DFT results

revPBE+D3 run on B2 CsCl finished: formation energy from the elements = -2.12 eV/atom [lab value: formation enthalpy = -433.3 kJ/mol (298 K)]
LAK run on Ti3GeC2 (space group P63/mmc) finished: formation energy from the elements = -0.83 eV/atom
rev-vdW-DF2 run on palmierite-type Sr₃(PO₄)₂ finished: formation energy from the elements = -3.06 eV/atom [lab value: formation enthalpy = -985.4 kcal/mol (298 K)]
RPBE run on trigonal RbAg₂SbS₄ (space group P3₂21) (remark: it relaxed far from the starting structure) finished: formation energy from the elements = -0.40 eV/atom
LAK run on parawollastonite-type CdSiO₃ finished: formation energy from the elements = -2.43 eV/atom [lab value: formation enthalpy = -1189 kJ/mol, or -2.465 eV/atom (monoclinic, 298 K)]
HSE06, corrected for spin-orbit coupling run on tetragonal SnF₄ (space group I4/mmm) finished: formation energy from the elements = -2.47 eV/atom [lab value: formation enthalpy = -1188 kJ/mol (298.15 K)]
PET-MAD (a learned potential that was trained on r²SCAN), at its own relaxed structure and not DFT's run on PtCu3 (space group Pm-3m) finished: formation energy from the elements = -0.16 eV/atom [lab value: formation enthalpy = -43.2 kJ/mol]
vdW-DF-cx run on alpha-MnS (space group Fm3̄m) finished: formation energy from the elements = -0.59 eV/atom [lab value: formation enthalpy = -204.2 kJ/mol (298 K)]
PBE0 run on cubic HoIr₂ (space group Fd3̄m) finished: formation energy from the elements = -0.91 eV/atom
HSE06, corrected for spin-orbit coupling run on B2 HfRu finished: formation energy from the elements = -1.03 eV/atom [lab value: formation enthalpy = -183.6 kJ/mol (calorimetry)]
PET-OMat (a learned potential that was trained on PBE), at its own relaxed structure and not DFT's run on monoclinic InCl₃ (space group C2/m) finished: formation energy from the elements = -1.11 eV/atom [lab value: formation enthalpy = -128.4 kcal/mol (298 K)]
r²SCANh run on trigonal Bi₄GeTe₇ (space group P3̄m1) finished: formation energy from the elements = -0.22 eV/atom [lab value: formation enthalpy = -191 kJ/mol]